{"compound": "ZrHfCo4Si4", "space_group": "C2/m", "method": "MACE-MPA-0 (machine-learned potential)", "volume [Å³ per atom]": 13.5}
{"compound": "Pd4SiGe3", "space_group": "Pm", "method": "MACE-MPA-0 (machine-learned potential)", "volume [Å³ per atom]": 16.0}
{"compound": "6H-zinc monosulfide", "space_group": "P63mc", "method": "PET-OMat-S (machine-learned potential)", "volume [Å³ per atom]": 20.2, "measured": "ZnS (16-layer polytype, P63mc): volume = 19.78 Å³/atom (diffraction)"}
{"compound": "Si3C5", "space_group": "P-43m", "method": "LDA", "volume [Å³ per atom]": 9.1}
{"compound": "Ga2PAs", "space_group": "P3m1", "method": "PBEsol", "volume [Å³ per atom]": 21.3}
{"compound": "Pd2GeSi", "space_group": "Pmn21", "method": "PET-OMAD-S (machine-learned potential)", "volume [Å³ per atom]": 15.2}
{"compound": "SnGeO4", "space_group": "Cmmm", "method": "rVV10", "volume [Å³ per atom]": 11.3}
{"compound": "monoclinic KO3Cl", "space_group": "P21/m", "method": "PBEsol+D3(BJ)", "volume [Å³ per atom]": 16.0, "measured": "volume = 17.05 Å³/atom (diffraction)"}
{"compound": "Be4SeS3", "space_group": "P-43m", "method": "PBE", "volume [Å³ per atom]": 15.3}
{"compound": "Pd2Au3", "space_group": "C2/m", "method": "PBEsol", "volume [Å³ per atom]": 16.2}
{"compound": "In4TeSe2S", "space_group": "Pm", "method": "r2SCAN+D4", "volume [Å³ per atom]": 30.8}
{"compound": "Ga3AsP2", "space_group": "P4mm", "method": "GFN1-xTB (tight binding)", "volume [Å³ per atom]": 19.6}